Simulation summary

YMn2As2 (I4/mmm) / r²SCAN / calculated Eg 0.0 eV
MnS2 (R-3m) / r²SCAN / volume 21 Å3/atom [experimental value: MnS2 (Pa-3): volume 18.76 Å³/atom (diffraction)]
monoclinic RhRu2Sb3S3 (Pc) / GGA-PBE / volume 19 Å3/atom
Pu3Ru2Pb (P4/mmm) / GGA-PBE / volume 22 Å3/atom
monoclinic Cs2BiInF6 (C2/m) / r²SCAN / volume 24 Å3/atom
Li5Mg4SiAs3 (P-43m) / r²SCAN / volume 19 Å3/atom
tetragonal Ca4SbPO (P4/nmm) / r2SCAN+rVV10 / magnetic moment 0.0 μ_B/atom
monoclinic Co3BO6 (P2_1) / r2SCAN+U / volume 9 Å3/atom
orthorhombic Fe4Ni5Si3 (Imm2) / r²SCAN / compression modulus 210 GPa
monoclinic Sr2AsCl (P2_1/c) / r²SCAN / volume 30 Å3/atom
tetragonal CoZnGa2 (P-42_1m) / GGA-PBE / calculated smallest direct gap 0.38 eV
WNi2Ir2 (C2/m) / r²SCAN / magnetic moment 0.1 μ_B/atom
orthorhombic Hf2NbRe3 (Amm2) / r²SCAN / density 15.72 g cm⁻³ / E_coh 7.34 eV/atom / N(EF) 0.538 per eV per atom
CsK(ClO4)2 (Pm) / HSE / calculated Eg 7.6 eV
Hf2TiN4 (Fd-3m) / HSE / calculated Eg 1.7 eV
monoclinic Ba2(SeO3)(SeO4) (P2_1/m) / DD-r2SCANH with spin-orbit coupling / calculated Eg 7.4 eV
Fe8Co3Pd5 (Pm-3m) / r²SCAN / volume 13 Å3/atom
orthorhombic CsH4F5 (Fdd2) / HSE / calculated Eg 9.7 eV
trirutile LiMgFeF6 (P4_2nm), element: Li / PBE+U / calculated bandgap after full lithium extraction 0.66 eV
tetragonal Ni3Al4 (P4/mmm) / GGA-PBE / volume 13 Å3/atom
trigonal Cs3Ag3Bi2 (P-3m1) / r2SCAN+rVV10 / magnetic moment 0.0 μ_B/atom
orthorhombic MnNi6GeTe (Cmcm) / r2SCAN+rVV10 / E_f -0.2 eV/atom
trigonal Li7PbBi (P3m1), NSP calculation / r²SCAN / volume 19 Å3/atom
cubic La2CuBr (Fm-3m) / r²SCAN / E_f -0.6 eV/atom
monoclinic Na2CoGeO4 (Pc) / r²SCAN / maximum local magnetic moment 2.43 Bohr magnetons / volume magnetization μ0M 0.33 T / energy by which FM order is favored over the best competing order 1 meV per magnetic atom [experimental value: Na2CoGeO4 (phase not stated): ordered moment 3 μB (for Co, 1.2 K)]
trigonal UPtAsH (P3m1) / r²SCAN / E_f -0.8 eV/atom
tetragonal KCaMn2O5 (P4/mmm) / r²SCAN (remark: the magnetic order is undecided) / maximum local magnetic moment 2.88 Bohr magnetons / volume magnetization μ0M 0.00 T / energy by which FM order is favored over the best competing order -3.7 meV per magnetic atom
K2Pd2Sn (P-3m1) / r²SCAN / density 3.66 g cm⁻³ / decomposition energy (negative if stable) -10 meV atom⁻¹ / E_coh 2.97 eV/atom / N(EF) 0.59 per eV per atom
triclinic ScRhS3 (P-1) / r²SCAN / volume 19 Å3/atom
cubic Li3AuO (Pm-3m) / r²SCAN / density 6.42 g cm⁻³ / decomposition energy (negative if stable) 138 meV atom⁻¹ / E_coh 3.46 eV/atom
hexagonal Mn3IrH (P6_3/mmc) / r²SCAN / volume 12 Å3/atom
hexagonal ZrWC2 (P6_3/mmc) / r²SCAN / volume 11 Å3/atom